LDA (VWN) predicts that a sheet of MnBi2Te4 has a highest spin moment of any atom of 4.247 Bohr magnetons.

PBE+D3(BJ) gives W2SSe3 in P-6m2, #187 (P-6m2 site ordering, fraction of unlike pairs = 20%) a calculated density of 9.165 g/cm^3, a mean nearest-neighbor separation of 2.495 Å, a lattice parameter a of 3.247 Å and a c of 25.26 Å.

HSE06 predicts that a sheet of Bi2SeTe2 has a theoretical direct gap E_g,dir of 1.677 eV.

PBEsol predicts that Ir2Ni6GeSi3 in Pm, #6 has a mean bond length between the Ir site and its 13 nearest neighbours of 2.631 Å.

PET-OMat-S (machine-learned potential) gives vanadium monoboride in Fm-3m, #225 a volume per atom of 9.8 Å³/atom. When VB (Cmcm) is measured, the volume is 9.16 Å³/atom (295 K, diffraction).

revPBE gives Sr2FeCuO6 in Fm-3m, #225 (uniaxial [111] strain of +2.4%) a theoretical band gap of 0.00 eV.

GW (G0W0@PBE) predicts that cristobalite-type boron arsenate (biaxially strained by +3% in the (001) plane) has a theoretical direct gap E_g,dir of 7.527 eV.

PBEsol gives rutile chromium dioxide in P42/mnm, #136 (+1.5% uniaxial deformation along [001], cell otherwise fixed) a magnetic moment per atom of 0.67 μB/atom. Experimentally, unstrained CrO2 (rutile, P42/mnm) has a saturation moment per atom of 0.67 μB (0 K).